Simulation summary

| Formula | Space group | System | Functional | Remark | Result | measured |
|---|---|---|---|---|---|---|
| MgTiNb2 | P2_1/m | - | DFT-r2SCAN | the magnetic order is undecided | net magnetic moment 0.03 μB per atom | - |
| LiBr (lithium bromide) | F-43m | (2 1 1)-oriented surface | DFT-r2SCAN | - | surface energy 0.30 J/m² | - |
| Cu5Si3 | P-3 | - | DFT-r2SCAN | - | volume 13.5 Å³ per atom | - |
| Ba2Cu2Se3 | P42_12 | - | DFT-r2SCAN | - | formation energy -1.39 eV per atom | - |
| InSn2Sb | Pmmn | - | r2SCAN+rVV10 | - | volume 35.0 Å³ per atom | - |
| Mo2O3 (molybdenum sesquioxide) | Pbca | - | r2SCAN+U | - | shear modulus 64 GPa; Young's modulus 173 GPa | - |
| In2TeSe4 | I4/m | - | r2SCAN+rVV10 | - | formation energy -0.49 eV per atom | - |
| Y3MoN5 | P2_1/c | - | DFT-r2SCAN | - | net magnetic moment 0.00 μB per atom | - |
| TiMnAs | P-62m | - | DFT-r2SCAN | - | formation energy -0.73 eV per atom | - |
| Li6Mg7HfP8 | F-43m | - | r2SCANh | - | volume 19.5 Å³ per atom | - |
| ScF3 | P-31c | - | DFT-r2SCAN | - | formation energy -4.24 eV per atom | ScF3 (Pm-3m): formation enthalpy -1612 kJ/mol |
| Ca2Si3S | R-3m | - | DFT-r2SCAN | - | formation energy -1.01 eV per atom | - |
| V3C2 | Fddd | - | DFT-r2SCAN | - | volume 10.3 Å³ per atom | - |
| ScTaN2 | P6_3/mmc | - | DFT-r2SCAN | - | volume 10.7 Å³ per atom | - |
| A-site-ordered perovskite BaLaCo2O6 | P4/mmm | - | DFT-r2SCAN | - | largest atomic moment 1.98 μB; magnetisation 0.48 T; size of the spin polarisation at Fermi level 43 %; lead of parallel spins over the best other order 81 meV per magnetic atom | saturation moment per atom 0.3 μB (5 K, SQUID magnetometry) |
| CoSn2O2F3 | Pc | - | r2SCAN+U+rVV10 | - | volume 14.5 Å³ per atom | - |